DFT results

Ga2AlP3 in I-4m2
functional: GW (G0W0 from PBE)
calculated smallest valence-to-conduction band gap at the same k-point: 2.453 eV

Cu6FeGeS8 in F-43m
functional: DFT-PBEsol
mean atomic volume: 17 Å3/atom

SiGe in Cm
functional: HSE06@PBE
calculated energy gap: 1.0 eV
observed: Si0.5Ge0.5 (alloy, amorphous): optical gap = 1.45 eV (film, hydrogenated a-Si,Ge:H, about 50 at.% Ge, glow discharge, Tauc plot)

CaZn3O4 in Amm2
functional: SevenNet-l3i5 (machine-learned potential)
formation energy from the elements: -1.7 eV/atom

Ge2As2Te5 in P-3m1, under biaxial strain of +2.4% in the (0001) plane, other dimensions fixed
functional: DFT (LDA)
lowest optical phonon frequency at Γ (imaginary shown as negative): -73.43 cm⁻¹

hexagonal close-packed tantalum
functional: PET-OMAD-S (machine-learned potential)
mean atomic volume: 18 Å3/atom
observed: Ta (P-421m): volume = 18.44 Å³/atom (295 K, diffraction)

β-copper pyrophosphate
functional: MACE-MPA-0 (machine-learned potential)
mean atomic volume: 12 Å3/atom
observed: volume = 10.91 Å³/atom (diffraction)

beta-gallium nitride
functional: rev-vdW-DF2
calculated energy gap: 1.4 eV
observed: band gap = 3.23 eV (β, 300 K, direct)